Within DFT (PBEsol), the (11-20) surface plane of InGa2As2Sb in P3m1 (4.3 Å film) is found to have a calculated smallest direct gap of 1.607 eV.
Within DFT (PBE), ordered Hf0.6Ti0.4N in C2/m is found to have a formation energy of -1.66 eV/atom.
Within DFT (PBEsol), the (11-20) surface of Be3HgS2Se2 in R3m (5.5 Å film) is found to have an ionization potential of 5.74 eV.
Within PET-OMat-S (machine-learned potential), NiIn2O4 in Fd-3m is found to have a shear modulus (Hill average) of 27.83 GPa, a Young's modulus (Hill average) of 78.19 GPa, an elastic constant C11 of 145.1 GPa, an elastic constant C12 of 132.6 GPa, an elastic constant C44 of 65.74 GPa and a highest zone-centre vibration of the computed cell of 558.8 cm⁻¹.
CdZrS3 in R-3c was studied in DFT (PBE), where its calculated band gap equals 1.07 eV.
The (010) surface plane of In2AlAs2Sb in Imm2 (8.7 Å film) was studied in SevenNet-0+D3(BJ) (machine-learned potential), where its surface energy equals 0.61 J/m2.
V_{O}^{×} (site 1 of 3) in dipotassium tungstate in C2/m (28-atom cell) was studied in r2SCAN+D3(BJ), where its calculated widest gap near the Fermi level equals 2.935 eV and its calculated gap between filled and empty levels equals 2.935 eV.
Within r2SCAN meta-GGA, Ni2ZnO4 in I41/a is found to have a calculated band gap of 0.00 eV.
As measured, bulk Si (4-layer polytype, P63/mmc) has a band gap of 1.2 eV (optical transmission). The (10-10) surface plane of lonsdaleite silicon (9.9 Å film, hydrogen-capped) was studied in HSE06@PBE, where its calculated band gap equals 1.41 eV.
P_{Se} (next to 3 W) in NbWSe4 in P-6m2 (25% P) was studied in r2SCAN+rVV10 (remark: doubtful), where its density of states within about 0.4 eV of the Fermi level equals 0.622 states/eV per atom.
Within DFT (PBE), the (10-10) surface of ZrN in P63/mmc (11.0 Å film) is found to have a density of states within about 0.2 eV of the Fermi level of 0.370 states/eV per atom.
The (010) surface of InGa5As6 in Cm (18.6 Å film) was studied in DFT-LDA (remark: doubtful: it includes the strain energy of another functional's geometry), where its surface energy equals 0.76 J/m2.